When SnGa4Sb2Te [No. 121] is calculated with HSE06 hybrid DFT, the calculated lowest direct band-gap energy E_dir is 0.687 eV.
When Sn2Mg3Se5 [No. 166] is calculated with r2SCANh, the calculated lowest direct band-gap energy E_dir is 1.460 eV.
We ran DSH on ZnAu2SiSe2S2 [No. 5] and found that its calculated lowest direct band-gap energy E_dir is 2.320 eV.
When MgCu2SiS4 [No. 7] is calculated with r2SCAN meta-GGA, the calculated lowest direct band-gap energy E_dir is 2.251 eV. Measurements on MgCu2SiS4 (Pmn21) find a band gap of 3.2 eV (powder, UV/Vis/NIR diffuse reflectance).
We ran GW (G0W0 from HSE06) on Sn2SrBaS4 [No. 10] (lattice fixed to that of BaSrSn2Se4) and found that its calculated lowest direct band-gap energy E_dir is 2.217 eV.
When Al2ZnTe4 [No. 111] is calculated with revTPSS, the calculated lowest direct band-gap energy E_dir is 1.774 eV.
When SrGaP [P3m1] is calculated with HSE06 hybrid DFT, the calculated lowest direct band-gap energy E_dir is 0.821 eV.
When BeCd3S4 [I-42m] (on the lattice of BeCd3Se4) is calculated with GW (G0W0 from HSE06), the calculated lowest direct band-gap energy E_dir is 2.628 eV.
When SnSbO2I [No. 107] is calculated with WC, the calculated lowest direct band-gap energy E_dir is 1.741 eV.
We ran HISS+SOC on Zn4CdSe2Te3 [No. 160] (uniaxially strained by +1% along [1-100]) and found that its calculated lowest direct band-gap energy E_dir is 1.159 eV, its energy difference ΔE with respect to the unstrained lattice is 0.560 meV/atom and its uniaxial stress σ (positive in tension) is 0.660 GPa.
We ran HSE03 on SrTiIrGa [F-43m] and found that its calculated lowest direct band-gap energy E_dir is 1.394 eV.
When Ga3P2As [No. 156] (+1.5% biaxial strain parallel to (0001)) is calculated with DFT-LDA, the calculated lowest direct band-gap energy E_dir is 0.904 eV.
When SrTe [P63/mmc] (at 1.5 GPa) is calculated with HSE06 hybrid DFT, the calculated lowest direct band-gap energy E_dir is 2.818 eV. As measured, SrTe (Fm-3m) at ambient pressure has a smallest direct gap of 3.6 eV (optical spectroscopy).
When CdSrBaAs2 [No. 36] is calculated with HSE06 hybrid DFT, the calculated lowest direct band-gap energy E_dir is 1.238 eV.
When Ag2PbCl4 [C2/m] (on the lattice of Ag2PbBr4) is calculated with DD-RSH-CAM, the calculated lowest direct band-gap energy E_dir is 5.392 eV.
When AgKRbAs [No. 11] is calculated with HSE06 hybrid DFT, the calculated lowest direct band-gap energy E_dir is 1.769 eV.